{"compound": "cubic TlSrF₃", "space_group": "Pm-3m", "method": "HSE", "remark": "doubtful: two programs disagree under PBEsol", "formation energy [eV/atom]": -3.0}
{"compound": "cubic PtLi₇", "space_group": "Fm-3m", "system": "same cell size and shape as PtAg₇", "method": "vdW-DF-cx", "density of states within about 0.2 eV of the Fermi level [states/eV per atom]": 0.382}
{"compound": "YV2Co2", "space_group": "I4/mmm", "method": "GGA-PBEsol", "volume [Å³/atom]": 15}
{"compound": "Sc4CoZnAlGa", "space_group": "R3m", "method": "PET-OMat-S (machine-learned potential)", "formation energy [eV/atom]": -0.4}
{"compound": "rhombohedral Ag₃AsSe₃", "space_group": "R3c", "system": "(0001) plane strained biaxially by +1.5%, remaining dimensions unchanged", "method": "HSE06@PBE", "calculated smallest direct gap [eV]": 1.747}
{"compound": "orthorhombic NiVO₄", "space_group": "Imma", "system": "under biaxial strain of -1.2% in the (001) plane", "method": "r²SCAN", "largest spin moment on one atom [μB]": 0.871, "energy relative to the unstrained cell [meV/atom]": 5.517, "mean in-plane stress, positive in tension [GPa]": -7.309}
{"compound": "tetragonal Ba₂Pt₃HgSn₄", "space_group": "P-4m2", "method": "DFT-LDA", "remark": "doubtful", "density of states within about 0.2 eV of the Fermi level [states/eV per atom]": 0.468}
{"compound": "thoreaulite (Ta₂SnO₆)", "system": "at 5 GPa", "method": "GGA-PBEsol", "remark": "doubtful", "mean electron effective mass [m_e]": 1.40}
{"compound": "orthorhombic B₃Al₄As₆Bi", "space_group": "Imm2", "method": "PET-OMAD-S (machine-learned potential)", "lowest optical phonon at the zone centre (negative if imaginary) [cm⁻¹]": 40.05}
{"compound": "CaAu2", "space_group": "P6/mmm", "method": "r²SCAN", "remark": "doubtful", "mean Fermi velocity [10⁵ m/s]": 9.182}
{"compound": "chalcopyrite CdSnAs₂", "system": "under biaxial strain of -1.5% in the (001) plane", "method": "GGA-PBEsol", "volume [Å³/atom]": 28}
{"compound": "trigonal HfW₂Se₄Te₂", "space_group": "P3m1", "method": "r²SCAN", "remark": "doubtful: it includes the strain energy of another functional's geometry", "formation energy [eV/atom]": -0.5}
{"compound": "hexagonal PtNi₃Ge₂", "space_group": "P-6m2", "method": "N12", "formation energy [eV/atom]": -0.4}
{"compound": "HfZr3Mo2Si4", "space_group": "Amm2", "system": "-2% biaxial strain in the (001) plane", "method": "PET-OMAD-S (machine-learned potential)", "volume [Å³/atom]": 16}
{"compound": "monoclinic C₇H₈N₄Te", "space_group": "P2₁", "method": "r2SCAN+D3(BJ)", "remark": "doubtful: the cell isn't fully relaxed", "mean electron effective mass [m_e]": 4.61}
{"compound": "monoclinic Sr₂MnO₃", "space_group": "C2/c", "system": "(001) plane strained biaxially by +2%, remaining dimensions unchanged", "method": "r²SCAN", "remark": "not the ground state", "net magnetic moment [μB/atom]": 0.8}
{"compound": "tetragonal Mg₃BN₃", "space_group": "P4/mmm", "method": "PET-OMat-S (machine-learned potential)", "shear modulus (Hill average) [GPa]": 53.74, "Young's modulus (Hill average) [GPa]": 138.8, "elastic constant C11 [GPa]": 244.7, "elastic constant C12 [GPa]": 27.18, "elastic constant C13 [GPa]": 56.50, "elastic constant C33 [GPa]": 229.3}
{"compound": "rhombohedral Pt₂Cu₃Ag₂", "space_group": "R3m", "method": "EAM (force field)", "shear modulus (Hill average) [GPa]": 45.16, "Young's modulus (Hill average) [GPa]": 123.2, "elastic constant C11 [GPa]": 242.4, "elastic constant C12 [GPa]": 129.6, "elastic constant C13 [GPa]": 98.34, "elastic constant C33 [GPa]": 223.5}
{"compound": "trigonal ZrSe₂O₆", "space_group": "P-3m1", "system": "(0001) plane strained biaxially by +3%, remaining dimensions unchanged", "method": "DSH", "calculated band gap [eV]": 6.6}
{"compound": "rhombohedral NaUO₄", "space_group": "R-3m", "method": "GGA-PBEsol", "formation energy [eV/atom]": -2.5}
{"compound": "trigonal RaMnTeO₆", "space_group": "P312", "system": "at 6 GPa", "method": "HSE", "largest spin moment on one atom [μB]": 2.903}
{"compound": "C16H10HgN4S4", "space_group": "C2", "system": "at 1 GPa", "expt.": "C16H10HgN4S4 (C2) at ambient pressure: volume 12.51 Å³/atom (105 K, diffraction)", "method": "r2SCAN+D4", "volume [Å³/atom]": 12}
{"compound": "In4GaN5", "space_group": "I-4", "system": "-1.2% biaxial strain in the (001) plane", "expt.": "Ga0.2In0.8N (alloy, P63mc): band gap 0.98 eV (film, 10 K, photoluminescence)", "method": "r2SCAN+D4", "calculated smallest direct gap [eV]": 0.215}
{"compound": "cubic La₃Li₃Sb₄", "space_group": "I-43d", "method": "r²SCAN", "calculated band gap [eV]": 0.5}